Relaxed structures from a DFT study of Pb on Y's site in YOF (R-3m)

They can include metastable forms and reference structures, such as a clean host or a free molecule. Learned potentials proposed many of the starting structures, and made any amorphous part.

A periodic cell (F22O22PbY21, charge -1), relaxed in DD-RSH-CAM:
66
Lattice="7.5924 -6.5752 0 -7.5924 -2.1917 6.2998 -1.8981 -7.6711 -6.2998" pbc="T T T"
F 0.029 -8.783 -5.633
Y 3.782 -13.144 -4.574
Y -1.891 -9.898 -4.573
Y 1.922 -9.866 -4.573
O -1.891 -7.682 -4.106
O 0.045 -10.961 -4.02
O 3.82 -10.953 -4.023
O 1.921 -7.689 -4.026
O -1.897 -10.035 -2.36
O -3.932 -6.499 -2.352
O 0.146 -6.495 -2.351
O 0.009 -13.154 -2.295
O -5.719 -9.879 -2.328
O 1.923 -9.867 -2.332
O 5.691 -9.844 -2.312
Y -3.809 -10.972 -1.753
Y 3.793 -10.946 -1.753
Y -5.704 -7.677 -1.753
Pb -1.896 -7.678 -1.773
Y 1.914 -7.678 -1.75
Y 0.022 -10.97 -1.749
Y 5.692 -7.672 -1.746
Y -0.005 -4.367 -1.746
F -5.691 -12.065 -0.708
F -1.895 -12.09 -0.684
F 1.865 -12.04 -0.663
F -7.59 -8.77 -0.701
F 3.788 -8.766 -0.699
F 1.933 -5.454 -0.662
F -0.008 -2.181 -0.692
F -3.983 -8.867 -0.615
F 0.181 -8.87 -0.619
F -1.898 -5.272 -0.602
F -1.889 -14.245 0.678
F -3.774 -10.997 0.687
F -0.033 -10.978 0.713
F 5.667 -7.685 0.673
F -5.732 -7.638 0.716
F 1.915 -7.642 0.705
F -3.861 -4.373 0.707
F 0.045 -4.37 0.715
F 3.827 -4.382 0.685
F -1.906 -7.661 0.942
Y -1.898 -12.049 1.733
Y -7.567 -8.753 1.73
Y -3.794 -8.762 1.744
Y -0.015 -8.757 1.747
Y 3.777 -8.774 1.729
Y -5.722 -5.465 1.743
Y -1.911 -5.483 1.746
Y 1.911 -5.479 1.741
O -1.907 -9.876 2.311
O 1.868 -9.855 2.301
O -7.612 -6.557 2.296
O -3.84 -6.554 2.316
O 3.79 -6.595 2.281
O 0.025 -6.55 2.314
O -1.928 -3.295 2.273
O -3.796 -8.761 4.005
O -0.008 -8.758 4.009
O -5.71 -5.463 4.013
O -1.906 -5.487 4.001
Y -3.813 -6.571 4.553
Y 0 -6.565 4.558
Y -5.702 -3.28 4.554
F -1.9 -7.669 5.597

A periodic cell (F22O22PbY21, net moment 1 μB), relaxed in DD-RSH-CAM with forces of up to 0.14 eV/Å left:
66
Lattice="7.5924 -6.5752 0 -7.5924 -2.1917 6.2998 -1.8981 -7.6711 -6.2998" pbc="T T T"
F 0.018 -8.786 -5.626
Y 3.78 -13.144 -4.611
Y -1.895 -9.888 -4.603
Y 1.906 -9.862 -4.55
O -1.898 -7.672 -4.118
O 3.8 -10.992 -3.99
O 0.002 -10.948 -3.977
O 1.888 -7.662 -3.995
O 0.015 -13.15 -2.279
O -5.718 -9.874 -2.316
O 1.93 -9.869 -2.311
O -1.895 -9.846 -2.301
O 5.692 -9.841 -2.31
O -3.773 -6.591 -2.294
O -0.015 -6.592 -2.297
Pb -1.895 -7.678 -1.879
Y 5.69 -7.66 -1.751
Y -3.826 -10.963 -1.728
Y 0.038 -10.957 -1.719
Y 3.822 -10.944 -1.725
Y -5.697 -7.696 -1.727
Y 1.913 -7.693 -1.725
Y -0.021 -4.369 -1.725
F -5.692 -12.054 -0.7
F 1.918 -12.051 -0.703
F -1.903 -12.03 -0.718
F -7.585 -8.772 -0.69
F 3.788 -8.776 -0.697
F 1.885 -5.483 -0.704
F -0.014 -2.191 -0.689
F -3.946 -8.861 -0.615
F 0.154 -8.854 -0.611
F -1.894 -5.308 -0.612
F -1.892 -14.219 0.665
F -3.796 -11.011 0.724
F -0.01 -11.016 0.714
F 5.667 -7.684 0.674
F -5.731 -7.638 0.706
F 1.94 -7.634 0.722
F -3.833 -4.364 0.727
F 0.046 -4.364 0.714
F 3.782 -4.378 0.691
F -1.905 -7.66 0.816
Y -1.9 -12.057 1.743
Y -7.573 -8.757 1.695
Y -3.79 -8.76 1.741
Y -0.015 -8.752 1.738
Y 3.788 -8.768 1.746
Y -1.908 -5.487 1.744
Y -5.711 -5.473 1.755
Y 1.905 -5.476 1.76
O -1.901 -9.871 2.301
O 1.874 -9.855 2.301
O -7.604 -6.6 2.325
O -3.825 -6.567 2.315
O 0.014 -6.553 2.312
O 3.82 -6.561 2.317
O -1.886 -3.28 2.309
O -3.8 -8.769 4.01
O -0.012 -8.753 4.011
O -5.717 -5.47 4.013
O -1.911 -5.48 4.008
Y -5.71 -3.284 4.549
Y -3.816 -6.573 4.554
Y -0.005 -6.559 4.554
F -1.909 -7.662 5.617
